LaMg10Ag2 [Fmmm] was studied in r2SCAN, where its volume per atom equals 22.6 Å³ per atom.
Within r2SCAN, Ca3Pd7Bi4 [C2/m, monoclinic] is found to have a volume per atom of 21.8 Å³ per atom.
Within r2SCAN, Ba3Pd3Zn [C2/m] is found to have a volume per atom of 28.2 Å³ per atom.
Within r2SCAN, La3Ga4Si4 [C2/m, monoclinic] is found to have a volume per atom of 21.4 Å³ per atom.
Na5HfAs3 [P21/c] was studied in r2SCAN, where its volume per atom equals 24.3 Å³ per atom. Experiment gives it a volume of 24.48 Å³/atom (diffraction).
Within r2SCAN, Na3Cr2PuS6 [C2/m] is found to have a volume per atom of 19.8 Å³ per atom.
Ag(BF4)3 [R3c, rhombohedral] was studied in r2SCAN, where its volume per atom equals 13.2 Å³ per atom.
ScMgIn [P-62m, hexagonal] was studied in r2SCAN, where its volume per atom equals 22.8 Å³ per atom.
Within r²SCAN+rVV10, LiBrCl4 [P-1] is found to have a volume per atom of 24.8 Å³ per atom.
Ta2Cr3Cu [P63/mmc, hexagonal] was studied in r2SCAN, where its volume per atom equals 13.6 Å³ per atom.
NiSbTe3 [C2/m, monoclinic] was studied in r²SCAN+rVV10, where its volume per atom equals 26.7 Å³ per atom.
Rb4PtP2 [R-3m, rhombohedral] was studied in r²SCAN+rVV10, where its volume per atom equals 36.9 Å³ per atom.
Sr3PdSn3Ge2 [P-62m, hexagonal] was studied in r2SCAN, where its volume per atom equals 26.2 Å³ per atom.
Na2Li2MoO4 [P-1, triclinic] was studied in r²SCAN+U, where its volume per atom equals 11.4 Å³ per atom.
Cs2PuO2F4 [C2/m, monoclinic] was studied in r²SCAN+U, where its volume per atom equals 20.2 Å³ per atom.
Within r2SCAN, GdMnSi [P4/nmm, tetragonal] is found to have a volume per atom of 19.7 Å³ per atom.
Within r2SCAN, ScMn3Pt12 [P4/mmm, tetragonal] is found to have a volume per atom of 15.2 Å³ per atom.
Within r2SCAN, SrCa2Sc6O12 [P-3, trigonal] is found to have a volume per atom of 12.1 Å³ per atom.
Within r2SCAN, Mg12In6Al [R-3] is found to have a volume per atom of 23.5 Å³ per atom.
Within r²SCAN+U, VOF2 [C2] is found to have a volume per atom of 12.5 Å³ per atom.
ZrZn2Ge2 [Cmcm] was studied in r2SCAN, where its volume per atom equals 16.6 Å³ per atom.
Within r2SCAN, TaAl28 [I-43m] is found to have a volume per atom of 16.2 Å³ per atom.
Within r2SCAN, Cs2Gd4Cu4S9 [C2/m, monoclinic] is found to have a volume per atom of 23.1 Å³ per atom.
CsScSnBr6 [P312] was studied in r²SCAN+rVV10, where its volume per atom equals 40.0 Å³ per atom.